compound  space group  case  functional  remark  calculated minimum vertical band gap [eV]  measured
BaBi2HfO6  R32  at a pressure of 6 GPa  PBEsol  -  0.251  -
InGa2Al2Sb5  Imm2  at a pressure of 4 GPa  PBEsol  -  0.539  -
AlNbO4  P-4m2  -  TASK  -  2.827  -
MgSnO3  P4mm  -  GW (G0W0 from PBE)  -  2.573  -
LaYNb2O8  P2  ε_biax = -0.75% in the (100) plane  r²SCAN  -  4.074  -
InF3  R-3c  -  HSE06@PBE  -  6.300  band gap 8.2 eV
wurtzite GaP  P63mc  -  PBEsol  -  1.264  GaP (P63mc): band gap 2.19 eV (nanostructure, film, 10 K, photoluminescence excitation)
wurtzite CdO  P63mc  -  r²SCAN  doubtful: the gap is so narrow that the bands may be crossed or inverted  0.054  CdO (Fm-3m): smallest direct gap 2.22 eV (polycrystal, optical, degenerate n-type, annealed at 800 C, Burstein-shifted, photocurrent spectroscopy)
Ba2SbNbO6  Amm2  -  HSE06@PBE  -  1.803  -
In2Ga2Al3P7  I-4m2  -2% uniaxial strain parallel to [001]  PBEsol  -  1.398  -
SnSSe  P-3m1  ε_biax = -0.8% in the (0001) plane  GW (G0W0 from PBEsol)  -  1.681  -
ordered AlP0.75As0.25  Cm  -  r²SCAN  -  2.056  -
ScBN2  P3m1  at the lattice parameters of InBN2  revTPSS  -  1.730  -
HfGeO4  P-4m2  at the lattice parameters of HfSnO4  LAK  -  1.141  -
Ge2SbScTe5  P3m1  -  rev-vdW-DF2  -  0.415  -
AlB3N2P2  -  2D slab, -3% equibiaxial in-plane strain  GFN1-xTB (tight binding)  -  1.415  -